DFT results

1. C10H10F4N2Pt in C2/m: HISS calculated smallest direct gap 2.573 eV
2. stannite Cu2HgSnS4, under biaxial strain of -3% in the (001) plane: r2SCAN (remark: doubtful: the gap is so narrow that the bands may be crossed or inverted) calculated smallest direct gap 0.045 eV; vs measured: unstrained Cu2HgSnS4 (I-42m): optical gap 0.9 eV (at an unstated temperature)
3. Mg2MnWO6 in P21/c, no spin: PBEsol energy relative to the ferromagnetic start 998.6 meV per Mn atom
4. wurtz-stannite AgCd2GaS4: PBEsol formation energy -0.6 eV per atom
5. Ga2SnGeO7 in Cm: SG4 (remark: doubtful) hole mass (harmonic mean over directions) 3.139 m_e
6. Nb5CoZn4 in P4/mmm: LDA formation energy -0.1 eV per atom
7. Na3Eu3Sb2Bi in P-62m: PBEsol magnetic moment 2.3 μB per atom
8. ordered Mg0.25Cd0.25Zn0.5O in Pm, +2% biaxial (010) strain at constant perpendicular cell length: PBEsol energy relative to the unstrained cell 8.219 meV/atom, mean in-plane stress, positive in tension 5.201 GPa
9. Rb2TiF5 in P4/mmm: rMS-RPBEl calculated band gap 0.0 eV
10. double perovskite barium manganese tungstate in Fm-3m: PBEsol (remark: not the ground state; doubtful) lowest optical phonon at the zone centre (negative if imaginary) 55.14 cm⁻¹
11. In2Ga4SeS5 in Cm, [010]–[100] shear strain: +3.6%: GW (G0W0@r2SCAN) calculated smallest direct gap 2.264 eV
12. V6CrGe in Pm-3: MACE-MPA-0 (machine-learned potential) longitudinal speed of sound in a polycrystal 5.877 km/s, transverse speed of sound in a polycrystal 3.206 km/s, elastic Debye temperature 453.7 K
13. Nb2MoS2Se4 in P3m1, +2.4% [11-20] uniaxial strain: HSE06+D3(BJ) density of states within about 0.2 eV of the Fermi level 0.404 states/eV per atom
14. Ba2Al3GaSe8 in Pm: r2SCAN electron effective mass 0.55 electron masses
15. Cs3Tl2GaO6 in C2/m, under biaxial strain of -0.75% in the (010) plane: MACE-MPA-0 (machine-learned potential) volume 18 Å³ per atom
16. CuGaSi2O6 in R3, under biaxial strain of -1% in the (0001) plane: r2SCAN electron effective mass 0.38 electron masses
17. Al6PSb5 in Pmmm: HSE06 density of states within about 0.4 eV of the Fermi level 0.404 states/eV per atom
18. strontium hafnate in R-3c: HSE06 calculated smallest direct gap 5.829 eV; vs measured: SrHfO3 (Pnma): band gap 6.1 eV (film, spectroscopic ellipsometry)
19. Ti3Co2Al3 in P-62m: PET-OMat-S (machine-learned potential) (remark: without LO-TO splitting) highest zone-center phonon 366 cm⁻¹
20. Ni2In3 in P-3m1, -1.2% [0001] uniaxial strain: PBEsol calculated band gap 0.0 eV
21. Ir2NiSn in P4/mmm: r2SCAN elastic constant C13 211.1 GPa, elastic constant C33 319.0 GPa, elastic constant C44 133.0 GPa, Poisson's ratio (Hill average) 0.311, longitudinal speed of sound in a polycrystal 4.955 km/s, transverse speed of sound in a polycrystal 2.595 km/s
22. cobalt pyrophosphate in P2_1/c: HSE06 magnetic moment 0.5 μB per atom
23. RuIn3 in P42/mnm, +1.5% biaxial strain in the (110) plane, other dimensions held: PBEsol energy relative to the unstrained cell 6.008 meV/atom, mean in-plane stress, positive in tension 3.092 GPa
24. ordered Si0.5Ge0.5 in P-6m2, under biaxial strain of -1.5% in the (10-10) plane: HSE06 volume 21 Å³ per atom